Compound, Symmetry, System, Method, Remark, Result, experimental value
antiperovskite Co3InN, -, -, HSE06 hybrid DFT, -, theoretical VBM–CBM gap 0.0 eV, -
Li2Lu2STe3, C2, -, DFT (PBEsol), -, atomic volume 31 Å³/atom, -
chalcopyrite CdGeP2, I-42d, -0.5% uniaxial deformation along [001], optB88-vdW, without LO-TO splitting, top zone-centre optical mode 355 cm^-1, -
ordered Cu3In0.5Al0.5, P-6m2, -, r2SCAN meta-GGA, -, ρ(300 K) 5 micro-ohm cm, -
K2GaBiO4, P2/m, -, DFT-LDA, -, conduction-band effective mass 0.58 m_0, -
K2CaCl4, C2/m, +1% (010) biaxial strain, r2SCAN+D4, -, theoretical minimum direct band gap 5.816 eV, -
cubic Ca2Ge, -, -1.5% (001) biaxial strain, r2SCAN meta-GGA, -, "strain energy 4.631 meV atom⁻¹; average in-plane normal stress (+ tensile, − compressive) -1.516 GPa", -
HfRh, P21/m, -, HSE06 hybrid DFT, doubtful, atomic volume 18 Å³/atom, HfRh (Pm-3m): volume = 16.80 Å³/atom (diffraction)
Be3MgSeTe3, R3m, -1.6% uniaxial deformation along [0001], r2SCAN meta-GGA, -, theoretical VBM–CBM gap 2.1 eV, -
FeRhPt4, Amm2, using the FeRhNi4 cell parameters, DFT-LDA, -, density of states N(E) averaged over approximately E_F ± 0.2 eV 1.165 states/eV per atom; spin polarisation in the vicinity of the Fermi level 20.31 %; largest single-site spin moment (m_max) 2.180 Bohr magnetons, -
Ba2AuAs, R3m, -, PET-OMat-S (machine-learned potential), -, lowest optical phonon frequency at Γ (imaginary shown as negative) 42.67 cm^-1, -
HgGa2Se2Te2, C2, -, r2SCAN meta-GGA, without LO-TO splitting, top zone-centre optical mode 237 cm^-1, -
PbGeP2, I-42d, -, HSE06 hybrid DFT, -, atomic volume 24 Å³/atom, -
RuRh3, I4/mmm, -, DFT (PBEsol), -, "mean ρ_0 × λ over crystal directions 3.891 10⁻¹⁶ Ω m²; ρ_0λ within the basal plane 3.764 10⁻¹⁶ Ω m²; ρ_0λ along c 4.173 10⁻¹⁶ Ω m²; ν_VRH 0.243; longitudinal sound speed in the polycrystalline material 6.688 km s⁻¹; speed of sound (shear waves, polycrystal) 3.898 km s⁻¹", -
BeZnSnSiAs4, I-4, -, MACE-MPA-0 (machine-learned potential), -, bulk modulus B_0 68 GPa, -
GaAs, -, -, GFN1-xTB (tight binding), -, atomic volume 24 Å³/atom, volume = 22.59 Å³/atom (diffraction)
B2PSb, R3m, "+2% uniaxial strain along [11-20], other dimensions held", DFT (PBEsol), "doubtful: differences from other cells or methods may come from unequal k-meshes, smearings or other settings", lowest optical phonon frequency at Γ (imaginary shown as negative) 82.26 cm^-1, -
CoB, Cmcm, -, r2SCAN meta-GGA, without LO-TO splitting, top zone-centre optical mode 717 cm^-1, -
Zr2Fe2Al, Immm, -3% uniaxial deformation along [100], HSE06 hybrid DFT, -, atomic volume 16 Å³/atom, -
CuNbGe, I4/mmm, -, HSE06 hybrid DFT, -, theoretical VBM–CBM gap 0.0 eV, -
Mg3Nb2O8, R-3m, -, r2SCAN meta-GGA, -, average high-frequency dielectric constant 3.371; directionally averaged long-wavelength refractive index 1.836; optical anisotropy Δn (n_e − n_o) 0.033, -
Au3VTe4, P-43m, -, LAK, -, ΔE_f -0.2 eV atom⁻¹, -
CsBrF2, Pnnm, at 6 GPa, r2SCAN meta-GGA, -, average high-frequency dielectric constant 2.812; directionally averaged long-wavelength refractive index 1.677, -
MgCdSe2, I-42d, -, r2SCAN meta-GGA, -, theoretical minimum direct band gap 2.123 eV, -